First-principles data

Crystal; Symmetry; Theory; Volume [Å3/atom]; experiment
orthorhombic K₂LiGaAs₂; #64; r²SCAN; 24.7; volume = 24.63 Å³/atom (diffraction)
PtPd; P-6m2; PET-OMAD-S (machine-learned potential); 14.8; -